First-principles data

GaNiU [P$\bar{6}$2m]
functional: r²SCAN
remark: doubtful
Voigt–Reuss–Hill shear modulus: 39.19 GPa
E$_{VRH}$: 105.2 GPa
elastic stiffness constant C$_{11}$: 134.0 GPa
elastic stiffness constant C$_{12}$: 83.05 GPa
elastic stiffness constant C$_{13}$: 98.52 GPa
elastic stiffness constant C$_{33}$: 206.1 GPa

Al$_2$Cu$_4$Y$_3$ [C2/m]
functional: PET-OMat-S (machine-learned potential)
remark: without LO-TO splitting
top zone-centre optical mode: 304 cm^-1

Ge3Si3N8 [C2]
functional: HSE06
calculated E$_{gap}$: 4.69 eV

Cu$_2$SO$_4$ [P2/c]
functional: r2SCAN+D3(BJ)
electron effective mass: 0.69 m₀

AlSiO3 [P-31m], +1.5% biaxial strain in the (0001) plane, other dimensions held
functional: QSGW
calculated E$_{gap}$: 8.93 eV

MgWN2 [P63/mmc]
functional: r2SCANh
calculated E$_{gap}$: 1.67 eV

K$_2$CsI$_3$ [P$\bar{3}$m1]
functional: PET-MAD-S 1.6+D3(BJ) (machine-learned potential)
lowest ω$_{opt}$(Γ) (< 0 if imaginary): 41.86 cm^-1

MoTiS$_2$Te$_2$ [P$\bar{6}$m2]
functional: rev-vdW-DF2
Voigt–Reuss–Hill shear modulus: 23.12 GPa
E$_{VRH}$: 59.45 GPa
elastic stiffness constant C$_{11}$: 120.3 GPa
elastic stiffness constant C$_{12}$: 42.88 GPa
elastic stiffness constant C$_{13}$: 21.12 GPa
elastic stiffness constant C$_{33}$: 51.31 GPa

SnGeTe4 [P-42c]
functional: PBEsol
remark: without LO-TO splitting
top zone-centre optical mode: 242 cm^-1

In$_3$Mn$_2$ [P4/m]
functional: HISS
remark: not the ground state
DOS within ~0.2 eV of E$_F$: 0.310 states/eV per atom
near-E$_F$ spin polarization: -9.94 %
largest single-site spin moment (m$_{max}$): 4.598 μ_B

PbCoZrLi [P4$_2$/mmc]
functional: PET-OMat-S (machine-learned potential)
cell volume per atom: 16.7 Å³ per atom

FeMn [Pm-3m]
functional: MEAM (force field)
ΔE (vs. Pmma phase): 15.25 meV atom⁻¹

Ru2FeAl [Fm-3m], spins tetrahedral
functional: PBEsol
largest single-site spin moment (m$_{max}$): 2.608 μ_B
DOS within ~0.4 eV of E$_F$: 0.841 states/eV per atom

C$_{10}$H$_7$Sb$_3$ [P$\bar{1}$]
functional: rVV10
formation energy: 0.29 eV/atom

CoRuSc$_4$ [I422]
functional: r2SCAN+SOC
DOS within ~0.2 eV of E$_F$: 0.927 states/eV per atom

RhAuSe$_2$ [P6$_3$/mmc]
functional: SevenNet-0 (machine-learned potential)
remark: without LO-TO splitting
top zone-centre optical mode: 231 cm^-1

AsS [P6$_3$mc]
functional: LDA
remark: doubtful
cell volume per atom: 22.6 Å³ per atom
observed: AsS (P21/c): volume 25.13 Å³/atom (293 K, diffraction)

CdZnNaKSbP [P3m1]
functional: HSE06
remark: doubtful: it includes the strain energy of another functional's geometry
formation energy: -0.39 eV/atom

SnGeSTe [Pm], [010] axis strained uniaxially by -3%
functional: LDA
calculated E$_{gap}$: 0.19 eV

Sn$_5$CdTe$_6$ [C2/m]
functional: BLYP
formation energy: -0.29 eV/atom

ordered InBr$_{0.5}$I$_{0.5}$, two-dimensional structure
functional: r²SCAN
calculated minimum direct band gap: 2.255 eV

TiHfSi$_4$C$_6$ [Cm]
functional: MACE-MPA-0 (machine-learned potential)
formation energy: -0.05 eV/atom

PtTiO$_4$ [Immm]
functional: SevenNet-l3i5 (machine-learned potential)
formation energy: -1.72 eV/atom

Ge2S3Te, sheet, +0.8% biaxial strain in its plane
functional: r²SCAN
remark: doubtful
elastic strain energy: 1.267 meV atom⁻¹

SnCuFe [Cmcm]
functional: HSEsol
net spin moment: 0.00 μB per atom

ZrPbP$_2$O$_8$ [C2/m]
functional: rMGGAC
calculated E$_{gap}$: 4.83 eV

VNbN [P4/nmm]
functional: HSE06
remark: doubtful
elastic stiffness constant C$_{11}$: 502.6 GPa

Ga3AlP2As2 [Fmm2], +1% biaxial strain in the (100) plane
functional: PBEsol
cell volume per atom: 21.7 Å³ per atom

bromellite (BeO)
functional: HSE06
calculated E$_{gap}$: 9.62 eV
observed: band gap 10.4 eV

Zn$_4$SSe$_2$Te [P$\bar{4}$m2]
functional: MACE-MPA-0+D3(BJ) (machine-learned potential)
elastic stiffness constant C$_{44}$: 31.46 GPa
Poisson's ratio (Hill): 0.337
polycrystalline longitudinal sound velocity: 4.169 km s⁻¹
aggregate shear-wave velocity V$_S$: 2.066 km s⁻¹
Debye temperature Θ$_D$ from the average sound velocity: 241.9 K

Sn$_3$Ge$_3$STe$_5$ [Cm]
functional: HSE06
calculated E$_{gap}$: 0.38 eV

Fe3Ni2 [R-3m]
functional: PBEsol
remark: doubtful
formation energy: 0.04 eV/atom